With MS2, we obtain for Ti2AlAg (P4/mmm) a density of states N(E) averaged over approximately EF ± 0.2 eV of 1.197 states/eV per atom and a mean magnitude of the group velocity on the Fermi surface of 2.959 10⁵ m/s.

With HSE06, we obtain for InAl3PAs3 (Pmm2) a calculated band gap Eg of 1.95 eV.

With Hartree-Fock, we obtain for ThTeF2 (Pmmn) (-2.4% [001] uniaxial strain) an atomic volume of 20.4 Å³ per atom.

With r2SCAN, we obtain for Ca4Sc4Ga2O13 (I-42m) (remark: doubtful) a directional harmonic mean hole mass ⟨1/mh*⟩⁻¹ of 6.522 mₑ.

Calculations on CsRb3Sr2Ca2As4 (Fmm2) (under 0.5 GPa) with r2SCAN yield an atomic volume of 37.0 Å³ per atom.

With r2SCAN, we obtain for Sc2GeTe (P63/mmc) (+2.4% [11-20] uniaxial strain) an average transverse strain of -0.620 %.

Calculations on ZrTi3Ag4In4 (P-43m) with SG4 yield a ΔHf of 0.06 eV/atom.

With r2SCAN, we obtain for Ca3AlO (Pm-3m) an a-axis length of 4.823 Å, a density of 2.416 g/cc and a ⟨dNN⟩ of 2.611 Å.

Calculations on HgZn3SSe3 (Cm) with LDA (remark: doubtful: it includes the strain energy of another functional's geometry) yield a ΔHf of -0.56 eV/atom.

With LAK, we obtain for GeSi5 (I-4m2) (-3% strain along the [110] axis, no transverse cell relaxation) a calculated band gap Eg of 0.74 eV.

With r2SCAN, we obtain for CaScPO (Pmma) a ΔHf of -2.37 eV/atom.

Calculations on CaCu2GaSi (I4mm) with r2SCAN yield a ρ(300 K) of 14.1 micro-ohm cm.

With PET-MAD-S 1.6 (machine-learned potential), we obtain for Rh2GaSi2 (C2/m) an atomic volume of 14.5 Å³ per atom.

With PBEsol, we obtain for La2IrAg (P21/m) a density of states N(E) averaged over approximately EF ± 0.4 eV of 0.720 states/eV per atom, a Voigt–Reuss–Hill shear modulus of 19.07 GPa, an E_Hill of 51.95 GPa, a Poisson's ratio from the Hill-averaged bulk and shear moduli of 0.362, a longitudinal sound velocity vl (polycrystalline) of 3.069 km/s and a transverse acoustic velocity vT in polycrystalline form of 1.428 km/s.

With HISS, we obtain for Ti3Ge (Pm-3m) an atomic volume of 15.8 Å³ per atom.

With HSEsol, we obtain for CaFeCoSi2 (I-4m2) an atomic volume of 14.5 Å³ per atom.

Calculations on Pt5Li (P4/mmm) with HSEsol yield an atomic volume of 14.2 Å³ per atom.

With SCAN, we obtain for Sc6SiGeC2 (Fm-3m) a density of states N(E) averaged over approximately EF ± 0.2 eV of 0.452 states/eV per atom.

With mTASK, we obtain for Sr3Bi2O4Te2 (R-3m) an electron effective mass of 0.49 mₑ.

Calculations on TiAuZnGa (Pmmm) with HSE06 (remark: doubtful: it includes the strain energy of another functional's geometry) yield a ΔHf of -0.35 eV/atom.

With HSE06, we obtain for RbVSe2 (I-4m2) (remark: without LO-TO splitting) a highest phonon wavenumber at q = 0 (without LO–TO splitting) of 313 1/cm.

Calculations on Cd2SSe (Pmn21) with r2SCAN yield a lowest optical-branch frequency at the BZ center (negative for an imaginary mode) of 39.00 1/cm, an average lattice thermal conductivity at room temperature of 8.134 W/(m·K) and a direction-averaged lattice contribution to the thermal conductivity at room temperature with every element isotopically pure of 8.347 W/(m·K).

With rVV10, we obtain for 3R-ZIS ((0001) biaxial strain, ε = +0.5%) a lowest optical-branch frequency at the BZ center (negative for an imaginary mode) of 30.87 1/cm.

Calculations on Al3BAs4 (Amm2) with SevenNet-0 (machine-learned potential) yield a ΔHf of -0.23 eV/atom.

Calculations on Hf2SnN MAX phase (P63/mmc) with r2SCAN yield a ΔHf of -1.09 eV/atom.

With HSE06, we obtain for MoNb2CN2 (I4/mmm) (remark: doubtful: it includes the strain energy of another functional's geometry) a ΔHf of -0.67 eV/atom.

With r2SCAN, we obtain for ZrTi2C (Cmmm) a density of 5.184 g/cc, a ⟨dNN⟩ of 2.158 Å, an a-axis length of 4.705 Å, a lattice parameter b of 8.760 Å, a cell parameter along the c axis of 3.093 Å and an average C-site bond length (6 nearest neighbors) of 2.179 Å.

Calculations on zirconium molybdate (P-3m1) with PET-OMat-S+D3(BJ) (machine-learned potential) yield an atomic volume of 16.6 Å³ per atom. Experiment gives ZrMo2O8 (C2/c) a volume of 13.00 Å³/atom (diffraction).

With MACE-MPA-0 (machine-learned potential), we obtain for MnIrRhSn (Pmmm) (remark: not the ground state) an atomic volume of 15.6 Å³ per atom.

Calculations on Ca2ScRuO6 (Fm-3m) with LDA (remark: not the ground state; doubtful) yield an atomic volume of 11.7 Å³ per atom.

With PET-OMAD-S (machine-learned potential), we obtain for Al3As2N (Cmc21) an atomic volume of 17.6 Å³ per atom.

Calculations on YAgNiGe2 (I-4m2) with WC yield a density of states N(E) averaged over approximately EF ± 0.2 eV of 0.421 states/eV per atom.